DFT results

Task: estimate the rigid-ion Morse (force field) result for Ca2MgZn3O6 (space group R3).
Answer: volume 13.7 Å³/atom

Task: estimate the SevenNet-l3i5 (machine-learned potential) result for FeRu (space group P4/mmm) (-0.5% [100] uniaxial strain).
Answer: volume 12.2 Å³/atom

Task: estimate the PET-OMat-S+D3(BJ) (machine-learned potential) result for Y2ScAlN4 (space group R3m) (R3m ordered phase, 20% dissimilar pairs).
Answer: volume 12.0 Å³/atom

Q: What does DFT (PBE) give for carbon dioxide (space group P6_222) (pressurized to 6 GPa)?
A: The volume is 8.0 Å³/atom.
Measurements on CO2 (Pa-3) at ambient pressure find a volume of 14.82 Å³/atom (150 K, diffraction).

Task: estimate the rev-vdW-DF2 result for beta-tetrabromogermane (pressurized to 2 GPa).
Answer: volume 29.2 Å³/atom
As measured, GeBr4 (P21/c) at ambient pressure has a volume of 34.68 Å³/atom (93 K, diffraction).

Task: estimate the DFT (PBEsol) result for SiC2 (space group P-3m1) (+1% biaxial strain in the (0001) plane).
Answer: volume 9.3 Å³/atom

Q: What does DFT-LDA give for Pb2SnS2Se (space group Imm2)?
A: The volume is 24.9 Å³/atom.

Task: estimate the SevenNet-l3i5 (machine-learned potential) result for WMoO6 (space group P21) (+3% uniaxial strain along [100]).
Answer: volume 14.7 Å³/atom

Task: estimate the rev-vdW-DF2 result for MoVSe4 (space group P-6m2).
Answer: volume 20.3 Å³/atom

Task: estimate the PET-OMAD-S (machine-learned potential) result for Ti4MoAl3 (space group Cm) ((100) plane strained biaxially by -3%).
Answer: volume 15.2 Å³/atom

Task: estimate the DFT-LDA result for MgCd2ZnSe4 (space group P3m1).
Answer: volume 25.1 Å³/atom

Q: What does MACE-MPA-0 (machine-learned potential) give for YGaAl2O6 (space group R3) (R3 ordered phase, 100% dissimilar pairs)?
A: The volume is 10.3 Å³/atom.

Q: What does SevenNet-l3i5 (machine-learned potential) give for Pd4GeTi (space group P-6m2)?
A: The volume is 15.4 Å³/atom.

Task: estimate the PET-OMat-S+D3(BJ) (machine-learned potential) result for rutile germanium(IV) oxide (space group P4_2/mnm) ((001) plane strained biaxially by +0.8%).
Answer: volume 9.7 Å³/atom
In experiments on unstrained GeO2 (P42/mnm), the volume is 9.21 Å³/atom (diffraction).

Q: What does DFT (PBE) give for rubidium graphite (space group P6/mmm) ((0001) plane strained biaxially by +3%)?
A: The volume is 14.3 Å³/atom.

Q: What does DFT-LDA give for trigonal Se (space group P3221) (remark: doubtful: it relaxed to a cell whose proportions differ from the given one's by over 8%)?
A: The volume is 23.6 Å³/atom.
When it is measured, the volume is 27.10 Å³/atom (diffraction).

Q: What does DFT (PBE) give for ordered Al0.5Ga0.5N (space group P3m1) (-0.5% [1-100] uniaxial strain)?
A: The volume is 11.2 Å³/atom.

Task: estimate the r²SCAN+D3(BJ) result for ordered SnS1.5Se0.5 (space group P3m1).
Answer: volume 23.7 Å³/atom

Q: What does r2SCAN meta-GGA give for Al2AsN (space group Cm) ((010) plane strained biaxially by -1%)?
A: The volume is 15.4 Å³/atom.

Q: What does PET-MAD-S 1.6 (machine-learned potential) give for HfMoN2 (space group P-6m2)?
A: The volume is 10.6 Å³/atom.

Task: estimate the PET-OMAD-S (machine-learned potential) result for Ba3PbNb2O9 (space group P6_3/mmc) ((0001) plane strained biaxially by -0.5%).
Answer: volume 16.4 Å³/atom

Q: What does DFT-LDA give for WTiSe2Te2 (space group P3m1)?
A: The volume is 22.1 Å³/atom.

Q: What does PET-OMat-S (machine-learned potential) give for TaWMo2C4 (space group P-6m2) (+1.5% [1-100] uniaxial strain)?
A: The volume is 12.4 Å³/atom.

Task: estimate the MS2 result for LiAgS (space group F-43m).
Answer: volume 17.8 Å³/atom

Q: What does DFT (PBEsol) give for ordered PtGe0.5Si0.5 (space group Pmn2_1) ((010) plane strained biaxially by -1%)?
A: The volume is 15.4 Å³/atom.

Task: estimate the rigid-ion Morse (force field) result for karrooite (magnesium dititanate) (space group Cmcm) ((001) plane strained biaxially by -2%).
Answer: volume 11.4 Å³/atom
Experiment gives unstrained MgTi2O5 (Cmcm) a volume of 11.37 Å³/atom (diffraction).

Task: estimate the CHGNet 0.3.0 (machine-learned potential) result for ordered Cs0.25K0.75Cl (space group Pm-3m) ((001) plane strained biaxially by -1.6%).
Answer: volume 34.6 Å³/atom

Task: estimate the PBE+D4 result for LiCaAlAs2 (space group Pmmm).
Answer: volume 25.9 Å³/atom

Q: What does vdW-DF give for LaRu3Si2 (space group P6/mmm)?
A: The volume is 17.6 Å³/atom.
In the lab, LaRu3Si2 (P63/m) shows a volume of 16.55 Å³/atom (diffraction).

Q: What does MACE-MPA-0 (machine-learned potential) give for TiZrCrN3 (space group P3m1)?
A: The volume is 10.0 Å³/atom.

Task: estimate the r2SCAN meta-GGA result for NaLiS2 (space group P63/mmc).
Answer: volume 19.4 Å³/atom

Q: What does DFT (PBE) give for CdZn3S2Se2 (space group P3m1) (pressurized to 4 GPa)?
A: The volume is 21.9 Å³/atom.